First-principles data

When magnesium tin nitride (P3m1, No. 156) (with the lattice vectors of MgGeN2) is calculated with DFT-PBE, the Hill shear modulus is 48.24 GPa, the VRH-averaged elastic modulus E is 134.9 GPa, the single-crystal elastic constant C11 is 316.4 GPa, the single-crystal elastic constant C12 is 195.9 GPa and the single-crystal elastic constant C13 is 161.0 GPa.
We ran DFT-PBEsol on HfCrFe2 (P4/mmm, No. 123) (-2.4% axial strain in the [001] direction) and found that its avg. transverse strain εT is 0.823 %.
When Sn2PtSe6 (P-3m1, No. 164) is calculated with DFT (LDA) (remark: doubtful: it includes the strain energy of another functional's geometry), the formation energy is -0.4 eV/atom.
We ran PBE+U on Cs3Co2F9 (P63/mmc, No. 194) and found that its largest single-site spin moment (m_max) is 3.230 μB.
When rock-salt LiBr (Fm-3m) is calculated with GW (G0W0 from PBE), the calculated minimum direct band gap is 7.373 eV. Experimentally, it has a band gap of 7.6 eV.
When CdHg3Se2Te2 (Pm, No. 6) (biaxial ε∥ = -1.2%, (001) plane) is calculated with Stillinger-Weber (force field), the volume per atom is 30 Å^3/atom.
We ran DFT-PBE on IrTe2 (Pa-3) (+3% uniaxial strain along [111]) and found that its volume per atom is 24 Å^3/atom. Experiment gives unstrained IrTe2 (C2) a volume of 23.77 Å³/atom (100 K, diffraction).
We ran DFT-PBEsol on delafossite AgAlO2 (R-3m) (remark: doubtful) and found that its Δn (ne − no) is -0.172.